CaSb2H2F14 (P21/c): theory against experiment

Volume: calculated: r²SCAN 14.13 Å³/atom | experiment: 14.18 Å³/atom (diffraction)